Relaxed structures from a DFT study of vanadium (V, which isn't a vacancy) on Nb's site in LiNbO3 (R3c)

They can include metastable forms and reference structures, such as a clean host or a free molecule. Learned potentials proposed many of the starting structures, and made any amorphous part.

A periodic cell (Li16Nb15O48V, charge -1, atomic moments summing to 0.9 μB), relaxed in HSE06 with forces of up to 0.23 eV/Å left:
80
Lattice="-5.1376 -8.8986 0 -10.2753 0 0 -5.1376 -2.9662 -9.2559" pbc="T T T"
Li -5.136 -2.965 -9.146
Nb -18.006 -10.376 -8.544
Nb -12.819 -10.395 -8.524
Nb -15.41 -5.913 -8.543
Nb -10.272 -5.927 -8.539
O -14.501 -10.584 -7.665
O -17.325 -8.841 -7.665
O -12.182 -8.84 -7.661
O -14.421 -7.276 -7.667
O -9.305 -7.28 -7.653
O -11.941 -6.116 -7.67
O -6.817 -6.14 -7.693
O -11.853 -2.819 -7.675
O -9.352 -10.599 -7.623
O -14.818 -4.415 -7.604
O -9.603 -4.408 -7.648
O -6.668 -2.776 -7.621
Li -15.419 -8.899 -6.973
Li -10.281 -8.966 -6.915
Li -12.896 -4.432 -6.947
Li -7.611 -4.421 -6.919
Nb -12.854 -7.411 -6.243
Nb -7.702 -7.411 -6.238
Nb -10.289 -2.95 -6.238
V -5.078 -2.946 -6.231
O -16.098 -10.319 -5.361
O -13.844 -8.755 -5.353
O -13.522 -5.874 -5.365
O -8.359 -5.871 -5.369
O -11.316 -4.288 -5.366
O -13.869 -3.161 -5.374
O -10.9 -10.331 -5.332
O -8.689 -8.739 -5.341
O -16.321 -7.59 -5.347
O -11.205 -7.595 -5.348
O -6.186 -4.207 -5.337
O -8.666 -3.132 -5.318
Li -5.154 -5.856 -4.689
Li -7.66 -1.503 -4.668
Li -7.735 -10.378 -4.64
Li -10.247 -5.933 -4.613
Nb -10.313 -8.966 -3.968
Nb -7.636 -4.428 -3.964
Nb -15.41 -8.892 -3.916
Nb -12.855 -4.457 -3.926
O -9.651 -7.391 -3.056
O -9.349 -4.67 -3.071
O -12.199 -2.911 -3.061
O -11.964 -9.098 -3.032
O -6.799 -9.086 -3.036
O -14.739 -7.375 -3.022
O -11.883 -5.778 -3.039
O -6.699 -5.799 -3.043
O -4.241 -4.645 -3.043
O -7.062 -2.913 -2.994
O -9.305 -1.339 -3.022
O -4.14 -1.339 -3.023
Li -12.827 -7.415 -2.293
Li -7.739 -7.415 -2.341
Li -10.264 -3.011 -2.331
Li -5.14 -2.968 -2.335
Nb -10.236 -5.941 -1.637
Nb -5.154 -5.931 -1.609
Nb -7.707 -1.472 -1.602
Nb -2.573 -1.476 -1.609
O -10.919 -4.405 -0.755
O -8.361 -8.857 -0.705
O -13.523 -8.841 -0.709
O -11.281 -7.252 -0.735
O -6.133 -7.275 -0.712
O -13.773 -6.119 -0.71
O -8.606 -6.135 -0.724
O -5.806 -4.4 -0.727
O -8.709 -2.803 -0.702
O -3.569 -2.823 -0.724
O -11.195 -1.674 -0.715
O -6.057 -1.661 -0.707
Li -10.289 -8.861 -0.01
Li -12.807 -4.453 -0.019
Li -7.719 -4.45 -0.011

A periodic cell (Li16Nb15O48V, charge -2, atomic moments summing to 1.9 μB), relaxed in HSE06 with forces of up to 0.14 eV/Å left:
80
Lattice="-5.1376 -8.8986 0 -10.2753 0 0 -5.1376 -2.9662 -9.2559" pbc="T T T"
Li -5.131 -2.958 -9.176
Nb -17.975 -10.372 -8.562
Nb -12.838 -10.385 -8.55
Nb -15.405 -5.924 -8.548
Nb -10.272 -5.93 -8.529
O -14.509 -10.579 -7.669
O -9.312 -10.563 -7.655
O -17.3 -8.833 -7.669
O -12.185 -8.838 -7.675
O -14.421 -7.282 -7.663
O -11.94 -6.107 -7.658
O -6.814 -6.137 -7.683
O -11.824 -2.824 -7.685
O -9.307 -7.289 -7.65
O -14.796 -4.417 -7.637
O -9.584 -4.415 -7.647
O -6.709 -2.786 -7.644
Li -15.41 -8.909 -6.97
Li -10.281 -8.979 -6.923
Li -12.906 -4.385 -6.909
Li -7.619 -4.43 -6.931
V -5.126 -2.94 -6.316
Nb -12.846 -7.415 -6.232
Nb -7.702 -7.417 -6.238
Nb -10.277 -2.965 -6.232
O -16.091 -10.326 -5.355
O -13.841 -8.772 -5.351
O -11.197 -7.595 -5.352
O -8.381 -5.897 -5.36
O -11.264 -4.312 -5.364
O -10.903 -10.297 -5.328
O -8.672 -8.756 -5.341
O -16.319 -7.596 -5.339
O -13.53 -5.915 -5.339
O -6.196 -4.3 -5.285
O -13.742 -3.219 -5.328
O -8.644 -3.13 -5.323
Li -5.138 -5.881 -4.661
Li -12.88 -1.519 -4.687
Li -7.654 -1.508 -4.679
Li -10.269 -5.931 -4.586
Nb -10.313 -8.989 -3.975
Nb -12.901 -4.369 -3.971
Nb -7.592 -4.448 -3.985
Nb -15.411 -8.897 -3.913
O -9.642 -7.399 -3.068
O -11.866 -5.757 -3.07
O -9.354 -4.675 -3.07
O -11.965 -9.1 -3.024
O -6.796 -9.078 -3.028
O -14.734 -7.383 -3.021
O -6.708 -5.824 -3.004
O -4.243 -4.651 -3.012
O -12.17 -2.895 -3.022
O -7.058 -2.915 -2.991
O -4.143 -1.354 -3.01
O -9.309 -1.348 -3.016
Li -10.248 -3.032 -2.353
Li -12.796 -7.375 -2.334
Li -7.763 -7.417 -2.34
Li -5.143 -2.975 -2.321
Nb -10.265 -5.913 -1.704
Nb -5.149 -5.933 -1.603
Nb -7.703 -1.474 -1.608
Nb -2.563 -1.486 -1.606
O -11.288 -7.252 -0.767
O -10.921 -4.391 -0.751
O -13.519 -8.851 -0.71
O -8.373 -8.857 -0.717
O -6.12 -7.286 -0.706
O -13.764 -6.11 -0.711
O -8.628 -6.144 -0.739
O -5.81 -4.402 -0.713
O -8.703 -2.812 -0.704
O -3.563 -2.827 -0.713
O -11.194 -1.656 -0.698
O -6.053 -1.668 -0.703
Li -10.291 -8.843 -0.027
Li -12.795 -4.458 -0.029
Li -7.729 -4.47 -0.023

A periodic cell (Li16Nb15O48V, charge -3, atomic moments summing to 2.7 μB), relaxed in HSE06 with forces of up to 0.11 eV/Å left:
80
Lattice="-5.1376 -8.8986 0 -10.2753 0 0 -5.1376 -2.9662 -9.2559" pbc="T T T"
Li -5.116 -2.98 -9.152
Nb -17.951 -10.394 -8.552
Nb -12.841 -10.389 -8.539
Nb -15.371 -5.967 -8.545
Nb -10.253 -5.943 -8.507
O -14.516 -10.582 -7.655
O -9.296 -10.565 -7.673
O -12.158 -8.854 -7.65
O -6.789 -6.157 -7.661
O -11.813 -2.844 -7.654
O -6.744 -2.814 -7.671
O -17.282 -8.843 -7.645
O -14.388 -7.326 -7.646
O -9.29 -7.302 -7.628
O -11.919 -6.118 -7.637
O -14.742 -4.48 -7.648
O -9.563 -4.426 -7.631
Li -15.396 -8.924 -6.965
Li -10.271 -9.019 -6.898
Li -12.901 -4.39 -6.886
Li -7.583 -4.441 -6.919
V -5.112 -2.978 -6.381
Nb -12.823 -7.424 -6.209
Nb -7.678 -7.43 -6.226
Nb -10.253 -2.984 -6.209
O -16.068 -10.343 -5.328
O -10.916 -10.251 -5.287
O -13.816 -8.784 -5.323
O -8.648 -8.77 -5.324
O -16.298 -7.612 -5.318
O -11.174 -7.582 -5.33
O -13.515 -5.925 -5.325
O -8.367 -5.91 -5.343
O -11.209 -4.342 -5.335
O -6.184 -4.333 -5.264
O -13.639 -3.218 -5.29
O -8.612 -3.131 -5.316
Li -5.117 -5.882 -4.652
Li -12.858 -1.529 -4.676
Li -7.627 -1.519 -4.67
Li -10.25 -5.952 -4.551
Nb -10.303 -9.027 -3.976
Nb -7.56 -4.471 -3.979
Nb -12.887 -4.351 -3.968
Nb -15.389 -8.911 -3.892
O -9.608 -7.386 -3.055
O -11.828 -5.785 -3.053
O -11.944 -9.099 -2.978
O -6.774 -9.09 -3.008
O -14.708 -7.399 -2.999
O -6.685 -5.844 -2.981
O -9.335 -4.666 -3.049
O -4.226 -4.66 -3.003
O -12.129 -2.916 -2.971
O -7.027 -2.921 -2.982
O -9.291 -1.363 -2.996
O -4.113 -1.377 -2.999
Li -12.762 -7.375 -2.325
Li -7.767 -7.419 -2.317
Li -10.224 -3.06 -2.321
Li -5.12 -2.987 -2.317
Nb -10.254 -5.942 -1.731
Nb -5.126 -5.949 -1.585
Nb -7.674 -1.492 -1.599
Nb -2.542 -1.498 -1.581
O -13.499 -8.879 -0.686
O -8.371 -8.868 -0.717
O -11.271 -7.269 -0.746
O -6.091 -7.295 -0.689
O -8.601 -6.165 -0.736
O -13.735 -6.116 -0.703
O -10.899 -4.409 -0.739
O -5.786 -4.414 -0.692
O -8.68 -2.843 -0.704
O -3.544 -2.841 -0.688
O -11.177 -1.657 -0.675
O -6.027 -1.689 -0.682
Li -10.276 -8.848 -0.015
Li -12.755 -4.471 -0.016
Li -7.716 -4.508 -0.021

A periodic cell (Li16Nb15O48V, charge -4, atomic moments summing to 3.6 μB), relaxed in HSE06:
80
Lattice="-5.1376 -8.8986 0 -10.2753 0 0 -5.1376 -2.9662 -9.2559" pbc="T T T"
Li -5.14 -2.942 -9.161
Nb -17.971 -10.365 -8.554
Nb -12.848 -10.418 -8.599
Nb -10.256 -5.98 -8.591
Nb -15.398 -5.943 -8.555
O -14.545 -10.559 -7.657
O -9.319 -10.549 -7.681
O -17.29 -8.829 -7.656
O -14.432 -7.303 -7.654
O -6.813 -6.136 -7.68
O -14.751 -4.461 -7.66
O -11.856 -2.829 -7.659
O -6.758 -2.807 -7.669
O -12.22 -8.852 -7.632
O -9.302 -7.305 -7.641
O -11.946 -6.091 -7.64
O -9.622 -4.422 -7.612
Li -15.4 -8.918 -6.982
Li -10.318 -9.02 -6.926
Li -12.909 -4.389 -6.918
Li -7.619 -4.434 -6.944
V -5.139 -2.965 -6.385
Nb -12.793 -7.394 -6.283
Nb -10.228 -2.988 -6.278
Nb -7.716 -7.412 -6.23
O -8.397 -5.895 -5.358
O -16.089 -10.33 -5.339
O -10.942 -10.23 -5.304
O -8.662 -8.763 -5.332
O -13.842 -8.714 -5.299
O -16.333 -7.582 -5.329
O -11.179 -7.559 -5.341
O -13.536 -5.897 -5.332
O -11.236 -4.279 -5.306
O -6.198 -4.343 -5.277
O -13.694 -3.189 -5.291
O -8.613 -3.111 -5.325
Li -12.787 -10.375 -4.707
Li -15.406 -5.893 -4.685
Li -12.86 -1.525 -4.703
Li -10.274 -5.913 -4.559
Nb -10.333 -9.009 -3.985
Nb -15.39 -8.944 -3.972
Nb -12.911 -4.373 -4.04
Nb -7.574 -4.441 -3.983
O -9.627 -7.376 -3.066
O -11.854 -5.783 -3.053
O -9.354 -4.655 -3.068
O -11.971 -9.078 -2.992
O -6.802 -9.072 -3.016
O -14.774 -7.405 -2.973
O -6.734 -5.825 -2.98
O -4.256 -4.639 -2.998
O -12.185 -2.921 -2.958
O -7.029 -2.908 -2.993
O -9.303 -1.369 -3.013
O -4.156 -1.354 -3.002
Li -10.264 -3.063 -2.355
Li -12.801 -7.369 -2.35
Li -7.783 -7.415 -2.332
Li -5.12 -2.979 -2.325
Nb -10.287 -5.931 -1.739
Nb -5.104 -5.948 -1.656
Nb -2.51 -1.47 -1.657
Nb -7.712 -1.475 -1.605
O -11.288 -7.268 -0.753
O -10.927 -4.391 -0.756
O -13.534 -8.868 -0.697
O -8.395 -8.843 -0.722
O -6.123 -7.234 -0.652
O -13.74 -6.102 -0.714
O -8.641 -6.133 -0.744
O -5.809 -4.395 -0.696
O -8.693 -2.838 -0.715
O -3.569 -2.771 -0.669
O -6.066 -1.655 -0.694
O -11.176 -1.635 -0.69
Li -10.279 -8.854 -0.04
Li -7.716 -4.512 -0.048
Li -12.778 -4.433 -0.049

A periodic cell (Li16Nb15O48V, charge +1, atomic moments summing to 0.8 μB), relaxed in HSE06 with forces of up to 0.16 eV/Å left:
80
Lattice="-5.1376 -8.8986 0 -10.2753 0 0 -5.1376 -2.9662 -9.2559" pbc="T T T"
Li -7.724 -7.383 -9.254
Li -12.844 -7.406 -9.236
Li -15.451 -3.039 -9.248
Nb -17.798 -10.379 -8.684
Nb -12.792 -10.405 -8.519
Nb -15.405 -5.887 -8.516
Nb -10.285 -5.931 -8.544
O -14.484 -10.603 -7.673
O -17.336 -8.89 -7.658
O -12.183 -8.842 -7.66
O -14.42 -7.267 -7.658
O -9.283 -7.266 -7.662
O -6.809 -6.15 -7.662
O -11.941 -6.124 -7.663
O -9.611 -4.402 -7.661
O -11.861 -2.827 -7.665
O -9.352 -10.542 -7.562
O -14.82 -4.373 -7.626
O -6.609 -2.771 -7.618
Li -12.914 -4.427 -6.955
Li -7.671 -4.437 -6.957
Li -15.39 -8.902 -6.926
Li -10.286 -8.878 -6.933
Nb -12.865 -7.418 -6.247
Nb -7.715 -7.406 -6.239
Nb -10.268 -2.964 -6.235
V -5.193 -2.992 -6.121
O -10.912 -10.475 -5.369
O -16.074 -10.333 -5.366
O -13.853 -8.757 -5.358
O -8.734 -8.766 -5.377
O -16.34 -7.612 -5.351
O -13.507 -5.872 -5.36
O -11.312 -4.286 -5.361
O -6.088 -4.237 -5.359
O -13.91 -3.138 -5.419
O -11.205 -7.648 -5.343
O -8.35 -5.866 -5.348
O -8.618 -3.17 -5.336
Li -7.727 -10.378 -4.655
Li -10.293 -5.937 -4.685
Li -15.398 -5.937 -4.636
Li -7.718 -1.486 -4.626
Nb -15.421 -8.899 -3.92
Nb -10.259 -8.879 -3.921
Nb -12.843 -4.48 -3.926
Nb -7.712 -4.442 -3.912
O -11.936 -9.12 -3.058
O -4.237 -4.656 -3.05
O -12.21 -2.913 -3.081
O -6.804 -9.1 -3.045
O -14.754 -7.368 -3.04
O -9.606 -7.375 -3.033
O -11.86 -5.791 -3.031
O -6.715 -5.784 -3.047
O -9.381 -4.637 -3.031
O -7.056 -2.928 -3.021
O -9.285 -1.339 -3.031
O -4.15 -1.341 -3.043
Li -12.849 -7.429 -2.407
Li -7.677 -7.437 -2.304
Li -5.136 -2.968 -2.335
Li -10.301 -2.93 -2.317
Nb -10.214 -5.865 -1.621
Nb -5.134 -5.927 -1.601
Nb -7.719 -1.477 -1.599
Nb -2.58 -1.497 -1.623
O -11.236 -7.315 -0.76
O -8.328 -8.853 -0.714
O -13.544 -8.848 -0.69
O -6.122 -7.278 -0.714
O -13.76 -6.137 -0.699
O -8.615 -6.118 -0.708
O -10.955 -4.429 -0.711
O -5.805 -4.404 -0.726
O -8.716 -2.815 -0.712
O -3.586 -2.821 -0.736
O -11.199 -1.72 -0.733
O -6.065 -1.667 -0.715
Li -5.05 -0.042 -0.02

A periodic cell (Li16Nb15O48V, charge -4, atomic moments summing to 1.8 μB), relaxed in HSE06:
80
Lattice="-5.1376 -8.8986 0 -10.2753 0 0 -5.1376 -2.9662 -9.2559" pbc="T T T"
Li -5.14 -2.943 -9.166
Nb -17.97 -10.365 -8.557
Nb -12.851 -10.417 -8.6
Nb -10.256 -5.98 -8.589
Nb -15.397 -5.946 -8.555
O -14.544 -10.557 -7.655
O -9.321 -10.544 -7.687
O -17.29 -8.83 -7.654
O -14.432 -7.303 -7.652
O -6.812 -6.137 -7.676
O -14.75 -4.461 -7.666
O -11.855 -2.827 -7.659
O -6.762 -2.815 -7.678
O -12.219 -8.855 -7.629
O -9.301 -7.304 -7.639
O -11.945 -6.093 -7.638
O -9.622 -4.422 -7.611
Li -15.4 -8.917 -6.98
Li -10.319 -9.016 -6.925
Li -12.907 -4.388 -6.919
Li -7.623 -4.439 -6.944
V -5.141 -2.964 -6.391
Nb -12.795 -7.394 -6.282
Nb -10.23 -2.987 -6.277
Nb -7.714 -7.414 -6.229
O -8.397 -5.895 -5.355
O -16.089 -10.332 -5.338
O -10.947 -10.23 -5.305
O -8.663 -8.764 -5.331
O -13.841 -8.713 -5.297
O -16.334 -7.585 -5.328
O -11.178 -7.559 -5.341
O -13.538 -5.896 -5.333
O -11.236 -4.281 -5.305
O -6.199 -4.345 -5.278
O -13.687 -3.185 -5.297
O -8.614 -3.113 -5.326
Li -12.791 -10.376 -4.703
Li -15.408 -5.894 -4.685
Li -12.859 -1.523 -4.702
Li -10.274 -5.913 -4.56
Nb -10.332 -9.008 -3.986
Nb -15.39 -8.945 -3.97
Nb -12.911 -4.372 -4.04
Nb -7.575 -4.443 -3.984
O -9.625 -7.371 -3.068
O -11.852 -5.784 -3.055
O -9.357 -4.652 -3.069
O -11.97 -9.078 -2.991
O -6.801 -9.071 -3.013
O -14.774 -7.404 -2.972
O -6.733 -5.824 -2.98
O -4.257 -4.635 -3.001
O -12.187 -2.923 -2.958
O -7.03 -2.906 -2.994
O -9.303 -1.369 -3.012
O -4.155 -1.355 -3.005
Li -12.8 -7.369 -2.35
Li -10.266 -3.061 -2.353
Li -7.781 -7.414 -2.334
Li -5.122 -2.978 -2.326
Nb -10.285 -5.931 -1.74
Nb -5.103 -5.947 -1.656
Nb -2.513 -1.471 -1.656
Nb -7.709 -1.476 -1.603
O -11.287 -7.267 -0.752
O -10.927 -4.392 -0.756
O -13.53 -8.866 -0.697
O -8.399 -8.842 -0.724
O -6.124 -7.232 -0.652
O -13.737 -6.1 -0.716
O -8.64 -6.134 -0.744
O -5.808 -4.395 -0.693
O -8.693 -2.842 -0.716
O -3.57 -2.77 -0.666
O -6.065 -1.658 -0.692
O -11.177 -1.638 -0.692
Li -10.281 -8.854 -0.038
Li -7.716 -4.513 -0.046
Li -12.778 -4.432 -0.046

A periodic cell (Li16Nb15O48V, charge +4), relaxed in DD-RSH-CAM with forces of up to 0.25 eV/Å left:
80
Lattice="-5.1376 -8.8986 0 -10.2753 0 0 -5.1376 -2.9662 -9.2559" pbc="T T T"
Li -7.786 -7.412 -9.206
Li -12.801 -7.324 -9.22
Nb -17.757 -10.335 -8.662
Nb -12.915 -10.312 -8.576
Nb -15.445 -6.014 -8.596
Nb -10.277 -5.945 -8.56
O -14.5 -10.617 -7.642
O -9.346 -10.44 -7.567
O -12.191 -8.941 -7.564
O -17.288 -8.833 -7.638
O -14.394 -7.226 -7.626
O -9.224 -7.209 -7.636
O -11.917 -6.229 -7.645
O -6.762 -6.099 -7.632
O -14.786 -4.357 -7.596
O -9.753 -4.386 -7.63
O -6.853 -2.987 -7.568
O -11.963 -2.8 -7.572
Li -12.788 -4.543 -7.077
Li -10.286 -8.724 -7.01
Li -15.381 -8.891 -6.874
Li -7.983 -4.597 -6.946
V -5.544 -3.377 -6.598
O -4.05 -2.1 -6.273
Nb -12.85 -7.411 -6.194
Nb -7.656 -7.412 -6.22
Nb -10.334 -2.947 -6.191
O -10.397 -10.69 -5.621
O -6.102 -4.345 -5.397
O -16.072 -10.303 -5.322
O -13.852 -8.733 -5.32
O -8.699 -8.671 -5.294
O -11.176 -7.697 -5.33
O -16.309 -7.593 -5.306
O -8.334 -5.85 -5.349
O -13.452 -5.832 -5.31
O -11.406 -4.261 -5.304
O -8.703 -3.216 -5.303
Li -10.253 -5.932 -4.974
Li -15.353 -5.95 -4.563
Li -7.61 -10.215 -4.498
Li -7.921 -1.51 -4.492
Nb -15.407 -8.869 -3.895
Nb -10.17 -8.805 -3.851
Nb -7.765 -4.488 -3.876
Nb -12.745 -4.628 -3.77
O -11.862 -9.194 -3.129
O -4.208 -4.676 -3.05
O -12.24 -2.96 -3.074
O -7.074 -2.934 -3.084
O -4.086 -1.336 -3.066
O -6.764 -9.126 -3.001
O -14.766 -7.357 -2.98
O -6.723 -5.765 -2.998
O -9.406 -4.65 -2.962
O -9.257 -1.296 -3.005
O -9.544 -7.362 -2.915
O -11.846 -5.928 -2.867
Li -12.884 -7.581 -2.4
Li -5.126 -2.98 -2.42
Li -10.301 -2.861 -2.4
Li -7.6 -7.473 -2.326
Nb -10.2 -5.89 -1.585
Nb -5.144 -5.934 -1.563
Nb -7.664 -1.509 -1.606
Nb -2.582 -1.513 -1.586
O -13.407 -8.818 -0.77
O -11.169 -1.733 -0.751
O -8.321 -8.868 -0.691
O -6.139 -7.281 -0.674
O -5.795 -4.414 -0.695
O -8.689 -2.779 -0.669
O -3.565 -2.829 -0.692
O -6.024 -1.705 -0.725
O -11.141 -7.297 -0.64
O -13.798 -6.168 -0.61
O -8.589 -6.089 -0.622
O -10.946 -4.437 -0.65
Li -15.351 -8.931 -0.521
Li -5.034 -0.107 -0.001

A periodic cell (Li16Nb15O48V, charge +3, atomic moments summing to 0.9 μB), relaxed in DD-RSH-CAM with forces of up to 0.21 eV/Å left:
80
Lattice="-5.1376 -8.8986 0 -10.2753 0 0 -5.1376 -2.9662 -9.2559" pbc="T T T"
Li -7.734 -7.387 -9.212
Li -12.817 -7.318 -9.229
Li -10.153 -3.098 -9.244
Nb -17.648 -10.349 -8.745
Nb -12.9 -10.292 -8.581
Nb -10.273 -5.952 -8.55
Nb -15.429 -5.872 -8.499
O -11.934 -6.176 -7.665
O -6.819 -6.163 -7.656
O -11.802 -2.834 -7.687
O -14.471 -10.594 -7.645
O -17.315 -8.876 -7.645
O -12.199 -8.873 -7.602
O -9.272 -7.262 -7.643
O -14.411 -7.213 -7.623
O -9.665 -4.417 -7.64
O -14.896 -4.338 -7.597
O -6.77 -2.863 -7.607
O -9.147 -10.743 -7.32
Li -12.839 -4.489 -7.112
Li -7.856 -4.559 -6.984
Li -15.39 -8.872 -6.878
Li -10.343 -8.715 -6.844
V -5.608 -3.001 -6.337
Nb -12.884 -7.375 -6.223
Nb -7.694 -7.425 -6.232
Nb -10.311 -2.966 -6.212
O -13.961 -2.479 -6.24
O -11.008 -10.518 -5.445
O -8.777 -8.738 -5.37
O -16.05 -10.32 -5.342
O -13.868 -8.702 -5.33
O -16.349 -7.625 -5.319
O -11.222 -7.645 -5.324
O -8.327 -5.879 -5.338
O -13.483 -5.786 -5.337
O -11.39 -4.255 -5.32
O -6.127 -4.241 -5.347
O -8.67 -3.215 -5.321
Li -10.225 -5.966 -4.803
Li -7.622 -10.224 -4.557
Li -15.378 -5.938 -4.598
Li -7.785 -1.485 -4.587
Nb -15.405 -8.891 -3.904
Nb -10.244 -8.852 -3.881
Nb -7.714 -4.46 -3.898
Nb -12.757 -4.613 -3.799
O -11.913 -9.144 -3.051
O -12.247 -2.945 -3.104
O -4.13 -1.353 -3.081
O -6.79 -9.129 -3.039
O -14.768 -7.355 -3.01
O -9.583 -7.383 -3
O -6.711 -5.763 -3.01
O -4.202 -4.673 -3.047
O -9.406 -4.649 -3.021
O -7.09 -2.942 -3.015
O -9.262 -1.304 -3.007
O -11.84 -5.912 -2.906
Li -12.894 -7.543 -2.437
Li -7.648 -7.478 -2.369
Li -5.136 -2.993 -2.358
Li -10.299 -2.864 -2.34
Nb -5.126 -5.952 -1.565
Nb -10.168 -5.821 -1.619
Nb -7.69 -1.49 -1.586
Nb -2.599 -1.505 -1.617
O -11.202 -1.755 -0.758
O -8.311 -8.86 -0.714
O -13.461 -8.827 -0.684
O -11.088 -7.326 -0.702
O -6.098 -7.287 -0.66
O -8.555 -6.087 -0.681
O -10.932 -4.459 -0.675
O -5.777 -4.422 -0.71
O -8.725 -2.774 -0.672
O -3.584 -2.819 -0.714
O -6.05 -1.709 -0.711
O -13.761 -6.19 -0.629
Li -10.279 -0.088 -0.22

A periodic cell (Li16Nb15O48V, charge +2), relaxed in DD-RSH-CAM with forces of up to 0.19 eV/Å left:
80
Lattice="-5.1376 -8.8986 0 -10.2753 0 0 -5.1376 -2.9662 -9.2559" pbc="T T T"
Li -10.189 -3.06 -9.251
Li -7.736 -7.392 -9.226
Li -12.825 -7.347 -9.233
Nb -17.755 -10.38 -8.657
Nb -12.858 -10.322 -8.559
Nb -15.422 -5.901 -8.528
Nb -10.275 -5.942 -8.542
O -9.278 -7.264 -7.651
O -6.828 -6.174 -7.677
O -11.937 -6.146 -7.667
O -14.888 -4.398 -7.67
O -11.784 -2.844 -7.681
O -14.454 -10.605 -7.643
O -17.316 -8.886 -7.631
O -12.189 -8.855 -7.619
O -14.402 -7.245 -7.637
O -9.629 -4.417 -7.645
O -6.674 -2.8 -7.623
O -9.188 -10.743 -7.318
Li -7.767 -4.511 -6.999
Li -12.948 -4.401 -7.035
Li -15.38 -8.883 -6.898
Li -10.266 -8.817 -6.868
V -5.497 -2.883 -6.282
Nb -12.87 -7.375 -6.236
Nb -7.691 -7.407 -6.242
Nb -10.289 -2.981 -6.214
O -13.948 -2.569 -6.136
O -11.051 -10.427 -5.405
O -16.039 -10.329 -5.36
O -8.775 -8.699 -5.361
O -13.485 -5.774 -5.358
O -13.863 -8.691 -5.336
O -16.342 -7.619 -5.329
O -11.222 -7.626 -5.324
O -8.298 -5.851 -5.348
O -11.349 -4.268 -5.31
O -6.041 -4.17 -5.341
O -8.64 -3.204 -5.324
Li -7.708 -10.288 -4.689
Li -10.201 -5.969 -4.742
Li -15.383 -5.91 -4.632
Li -7.79 -1.47 -4.587
Nb -15.416 -8.891 -3.908
Nb -10.267 -8.856 -3.893
Nb -7.715 -4.447 -3.901
Nb -12.758 -4.619 -3.818
O -6.804 -9.126 -3.062
O -12.256 -2.949 -3.123
O -4.15 -1.35 -3.089
O -11.923 -9.128 -3.032
O -14.768 -7.367 -3.009
O -9.6 -7.385 -2.996
O -6.697 -5.76 -3.03
O -9.379 -4.679 -3.014
O -4.194 -4.68 -3.04
O -7.078 -2.93 -3.017
O -9.269 -1.313 -3.025
O -11.843 -5.911 -2.929
Li -12.892 -7.532 -2.362
Li -7.654 -7.468 -2.361
Li -5.135 -2.989 -2.346
Li -10.298 -2.902 -2.339
Nb -10.193 -5.88 -1.591
Nb -5.134 -5.948 -1.577
Nb -7.705 -1.495 -1.587
Nb -2.597 -1.504 -1.635
O -11.21 -1.761 -0.783
O -13.484 -8.852 -0.685
O -8.315 -8.867 -0.714
O -11.179 -7.311 -0.676
O -6.118 -7.284 -0.689
O -8.573 -6.111 -0.675
O -10.953 -4.471 -0.71
O -5.782 -4.42 -0.713
O -8.728 -2.813 -0.71
O -3.595 -2.818 -0.735
O -6.059 -1.704 -0.71
O -13.789 -6.196 -0.617
Li -10.291 -0.099 -0.079

A periodic cell (Li16Nb15O48V, charge +1, atomic moments summing to 0.8 μB), relaxed in DD-RSH-CAM with forces of up to 0.22 eV/Å left:
80
Lattice="-5.1376 -8.8986 0 -10.2753 0 0 -5.1376 -2.9662 -9.2559" pbc="T T T"
Li -20.459 -11.845 -9.242
Li -7.717 -7.412 -9.242
Nb -12.955 -10.217 -8.697
Nb -18.029 -10.401 -8.511
Nb -15.416 -5.869 -8.517
Nb -10.272 -5.938 -8.545
O -14.472 -10.586 -7.674
O -17.345 -8.858 -7.651
O -12.203 -8.871 -7.658
O -9.283 -7.267 -7.654
O -14.413 -7.225 -7.657
O -11.93 -6.153 -7.666
O -6.793 -6.146 -7.658
O -9.638 -4.413 -7.655
O -11.831 -2.813 -7.654
O -9.357 -10.668 -7.633
O -14.852 -4.343 -7.611
O -6.751 -2.826 -7.571
Li -10.259 -8.973 -6.96
Li -12.875 -4.436 -6.974
Li -15.426 -8.881 -6.943
Li -7.727 -4.489 -6.91
Nb -12.853 -7.415 -6.237
Nb -7.693 -7.428 -6.249
Nb -10.279 -2.969 -6.241
V -5.087 -3.008 -6.12
O -10.87 -10.494 -5.443
O -16.053 -10.342 -5.358
O -13.854 -8.743 -5.36
O -8.724 -8.744 -5.356
O -8.311 -5.865 -5.365
O -6.031 -4.199 -5.375
O -8.609 -3.186 -5.372
O -11.2 -7.666 -5.35
O -16.339 -7.629 -5.341
O -13.48 -5.88 -5.34
O -11.308 -4.276 -5.343
O -13.858 -3.17 -5.346
Li -10.257 -5.935 -4.699
Li -7.7 -1.504 -4.651
Li -7.712 -10.355 -4.639
Li -15.398 -5.931 -4.64
Nb -15.405 -8.903 -3.919
Nb -10.242 -8.876 -3.922
Nb -12.85 -4.447 -3.919
Nb -7.732 -4.445 -3.921
O -11.917 -9.139 -3.087
O -6.694 -5.765 -3.06
O -6.785 -9.121 -3.044
O -14.77 -7.375 -3.024
O -9.62 -7.377 -3.029
O -11.85 -5.79 -3.019
O -9.359 -4.651 -3.038
O -4.21 -4.671 -3.03
O -12.209 -2.927 -3.039
O -7.062 -2.924 -3.043
O -9.274 -1.331 -3.035
O -4.13 -1.331 -3.044
Li -7.671 -7.423 -2.403
Li -5.14 -2.969 -2.352
Li -12.86 -7.46 -2.326
Li -10.27 -2.939 -2.317
Nb -10.381 -5.906 -1.623
Nb -5.142 -5.935 -1.599
Nb -7.693 -1.483 -1.623
Nb -2.578 -1.474 -1.598
O -13.451 -8.832 -0.742
O -8.357 -8.842 -0.715
O -11.258 -7.252 -0.709
O -6.146 -7.28 -0.706
O -13.782 -6.148 -0.692
O -8.626 -6.08 -0.732
O -10.943 -4.393 -0.718
O -5.793 -4.413 -0.722
O -8.731 -2.771 -0.706
O -3.571 -2.807 -0.719
O -11.213 -1.666 -0.693
O -6.062 -1.701 -0.724
Li -7.71 -4.353 -0.027
Li -5.161 -0.023 -0.009
